{"formula": "SiTeO4", "sg": "P21/m", "xc": "r²SCAN+D4", "shear modulus μ [GPa]": 33, "elastic modulus (E) [GPa]": 79}
{"formula": "Na2BaW2O8", "sg": "R-3", "xc": "r2SCAN", "shear modulus μ [GPa]": 17, "elastic modulus (E) [GPa]": 44}
{"formula": "orthorhombic Hf2NbAl", "sg": "Cmcm, No. 63", "xc": "r2SCAN", "shear modulus μ [GPa]": 51, "elastic modulus (E) [GPa]": 136}
{"formula": "cubic AcMg2In", "sg": "Fm-3m, No. 225", "xc": "PBEsol", "shear modulus μ [GPa]": 14, "elastic modulus (E) [GPa]": 38}
{"formula": "orthorhombic YWO4", "sg": "Cmmm, No. 65", "xc": "r²SCAN+U", "shear modulus μ [GPa]": 82, "elastic modulus (E) [GPa]": 216}
{"formula": "cubic RaGe2Te3Se2", "sg": "Fd-3m, No. 227", "xc": "r²SCAN+rVV10", "shear modulus μ [GPa]": 14, "elastic modulus (E) [GPa]": 37}
{"formula": "Ag2CuTaSe4", "sg": "P-42m", "xc": "r²SCAN+rVV10", "shear modulus μ [GPa]": 13, "elastic modulus (E) [GPa]": 34}
{"formula": "cubic InAl3N4", "sg": "P-43m, No. 215", "xc": "r2SCAN", "shear modulus μ [GPa]": 105, "elastic modulus (E) [GPa]": 266}
{"formula": "cubic ZrPtSn", "sg": "F-43m, No. 216", "xc": "PBEsol", "shear modulus μ [GPa]": 69, "elastic modulus (E) [GPa]": 179}
{"formula": "cubic CdTe2", "sg": "Pa-3, No. 205", "xc": "r2SCAN", "shear modulus μ [GPa]": 16, "elastic modulus (E) [GPa]": 43}
{"formula": "rhombohedral Co3PtSi4", "sg": "R3, No. 146", "xc": "r2SCAN", "shear modulus μ [GPa]": 87, "elastic modulus (E) [GPa]": 233}
{"formula": "tetragonal Ag4Sn", "sg": "I4/m, No. 87", "xc": "r²SCAN+rVV10", "shear modulus μ [GPa]": 26, "elastic modulus (E) [GPa]": 71}
{"formula": "monoclinic ZrTeSe2", "sg": "P2_1/m, No. 11", "xc": "r²SCAN+rVV10", "shear modulus μ [GPa]": 23, "elastic modulus (E) [GPa]": 58}
{"formula": "orthorhombic dimolybdenum carbide", "xc": "LDA", "shear modulus μ [GPa]": 166, "elastic modulus (E) [GPa]": 428, "measured": "shear modulus = 139 GPa (ultrasonic pulse-echo), Young's modulus = 351 GPa (ultrasonic pulse-echo)"}
{"formula": "triclinic PbReO4F", "sg": "P-1, No. 2", "xc": "r²SCAN+rVV10", "shear modulus μ [GPa]": 11, "elastic modulus (E) [GPa]": 28}
{"formula": "tetragonal MoFe2B2", "sg": "P4/mbm, No. 127", "xc": "r2SCAN", "shear modulus μ [GPa]": 161, "elastic modulus (E) [GPa]": 398}